Computed values

Crystal  Symmetry  Case  Method  Remark  Result  measured
C1 N1 Ta2  P3m1  -3% biaxial strain in the (0001) plane  r2SCAN+rVV10  -  density of states within about 0.2 eV of the Fermi level 0.514 states/eV per atom; mean Fermi velocity 3.971 10⁵ m/s; energy relative to the unstrained cell 24.16 meV/atom; mean in-plane stress, positive in tension -10.18 GPa  -
SrLaAg2Bi2  P-3m1  -  r2SCAN+SOC  -  density of states within about 0.2 eV of the Fermi level 0.407 states/eV per atom  -
iron monoaluminide  Imma  +3% biaxial strain in the (001) plane, other dimensions held  MS-PBEl  doubtful: it relaxed to a cell whose proportions differ from the given one's by over 8%  density of states within about 0.2 eV of the Fermi level 0.550 states/eV per atom; mean Fermi velocity 4.049 10⁵ m/s; spin polarisation near the Fermi level -36.18 %; largest spin moment on one atom 2.225 μB; energy relative to the unstrained cell 23.38 meV/atom; mean in-plane stress, positive in tension 9.161 GPa  unstrained FeAl (Pm-3m): ordered moment 0 μB (for Fe)
CuZnSb  Cmcm  -  r2SCAN+rVV10  doubtful  density of states within about 0.2 eV of the Fermi level 0.265 states/eV per atom  -